Simulation summary

1. B1 sodium fluoride, pressure: 4.5 GPa: mBJ (remark: doubtful) hole mass (harmonic mean over directions) 3.972 m_e
2. Rb6TeSe2 [#71]: GGA-PBEsol (remark: doubtful) hole mass (harmonic mean over directions) 2.326 m_e
3. antifluorite lithium sulphide: LDA+SOC hole mass (harmonic mean over directions) 0.679 m_e
4. tin silicide (SnSi5) [#119]: DFT-LDA (remark: doubtful: the gap is so narrow that the bands may be inverted) hole mass (harmonic mean over directions) 0.195 m_e
5. 3C-silicon carbide [#216], uniaxially strained by -1.6% along [110]: GGA-PBEsol hole mass (harmonic mean over directions) 0.504 m_e, shear modulus (Hill average) 189.0 GPa, Young's modulus (Hill average) 445.8 GPa, energy relative to the unstrained cell 4.014 meV/atom, uniaxial stress, positive in tension -7.636 GPa; vs observed: unstrained SiC (3C, F-43m): hole mass = 0.45 m_e; unstrained SiC (F-43m): Young's modulus = 450 GPa (polycrystal, CVD, average of commercial grades); unstrained SiC (zinc blende (3C, beta), F-43m): shear modulus = 192 GPa (quoted earlier experiment)
6. ordered Ga0.5Al0.5Sb [#115]: r²SCAN hole mass (harmonic mean over directions) 0.140 m_e
7. AlBP2 [#156]: r²SCAN hole mass (harmonic mean over directions) 0.412 m_e
8. PbBrCl (lead chlorobromide) [#129]: DFT-LDA hole mass (harmonic mean over directions) 0.679 m_e
9. ordered Cd0.75Hg0.25S [#115]: GGA-PBEsol hole mass (harmonic mean over directions) 0.192 m_e, shear modulus (Hill average) 17.09 GPa, Young's modulus (Hill average) 46.93 GPa, elastic constant C11 90.77 GPa, elastic constant C12 38.97 GPa
10. ordered Mg0.5Hg0.5S [#115]: GGA-PBE hole mass (harmonic mean over directions) 0.360 m_e
11. ceria (cerium dioxide) [#225]: r²SCAN hole mass (harmonic mean over directions) 1.399 m_e
12. Zr2N2S [#164], (0001) biaxial strain, ε = +2%: DFT-LDA hole mass (harmonic mean over directions) 0.428 m_e
13. NaInO2 [R-3m]: GGA-PBE (remark: doubtful) hole mass (harmonic mean over directions) 1.885 m_e
14. zinc-blende BP [F-43m], at 8 GPa: GGA-PBE hole mass (harmonic mean over directions) 0.282 m_e
15. rutile germania [#136], pressure: 12 GPa: GGA-PBE hole mass (harmonic mean over directions) 1.271 m_e
16. zinc-blende AlAs [F-43m], at 2 GPa: DFT-LDA hole mass (harmonic mean over directions) 0.234 m_e